Simulation summary

GGA-PBEsol run on Sn2Ge3 (space group Cm), Sb on the Ge site (SbGe) (site 5 of 6), with 16.7% antimony (remark: doubtful) finished: density of states N(E) averaged over approximately E_F ± 0.4 eV = 0.288 states/eV per atom
GGA-PBE run on Sn2GeSi (space group C2/m), (001) surface, 7.5 Å film, hydrogen-capped finished: γ (relative to bulk and molecular H2) = 0.684 J/m2
WC run on HfSiC2 (space group Cm), Sc substituting for Hf (site 4 of 5), 10% Sc (remark: doubtful) finished: net μ_spin per cell = 0.123 μB, maximum local spin moment = 0.030 μB
PBE+D3(BJ) run on Ga4SeS3 (space group P3m1), As on the S site (AsS) (site 2 of 3), substituted fraction x = 1/12 finished: lattice constant a = 3.686 Å, lattice constant c = 15.32 Å, ⟨d_NN⟩ (dopant site, 3-fold coordination) = 2.409 Å, change in cell volume per atom = 0.221 %
GGA-PBEsol run on orthorhombic PdGe finished: lattice constant a = 5.708 Å, lattice constant b = 3.579 Å, lattice constant c = 6.198 Å; vs experimental value: a = 5.782, b = 3.481, c = 6.259 Å (diffraction, on the paper's own axes)
GGA-PBE run on beta-MoB (space group Cmcm), (001) surface, 9.2 Å film finished: work function φ = 4.33 eV
PET-OMat-S (machine-learned potential) run on Pd4N (space group Pm-3m) finished: V/N = 14.0 Å³ per atom
DFT-LDA run on Ga2AlAs3 (space group Cm), neutral antisite As on the Ga sublattice (AsGa), 30-atom supercell (remark: doubtful) finished: theoretical largest E_g near the Fermi energy = 0.461 eV
PET-OMat-S (machine-learned potential) run on SnSiGe2 (space group R3m) finished: V/N = 25.8 Å³ per atom
GGA-PBE run on MoS2, neutral S vacancy in a sheet, 36-atom cell finished: E_vac − E_CBM = 4.73 eV
optB88-vdW run on Hf2SnS6 (space group C2/m), two-dimensional structure, 2 monolayers finished: m_h* (harmonic average over directions) = 0.443 m0
GGA-PBE run on AlGa3O6 (space group Cm) finished: mean bond length at the Ga site for 4-fold coordination = 1.903 Å, mean bond length at the Al site for 4-fold coordination = 1.917 Å
r²SCAN run on tetragonal LiInO2, Hg on the In site (HgIn), substituted fraction x = 1/8 finished: net μ_spin per cell = 1 μB, maximum local spin moment = 0.164 μB
DFT-LDA run on Zr2Te2P, two-dimensional structure finished: density of states N(E) averaged over approximately E_F ± 0.4 eV = 0.386 states/eV per atom
DFT-LDA run on InAl3 (space group Pmmm), (110) surface, 9.6 Å film (remark: doubtful) finished: density of states N(E) averaged over approximately E_F ± 0.2 eV = 0.330 states/eV per atom
PW91 run on PdCu3As2(001) surface (space group P-4m2), film thickness 17.7 Å (remark: doubtful: it includes the strain energy of another functional's geometry) finished: surface formation energy = 0.64 J/m2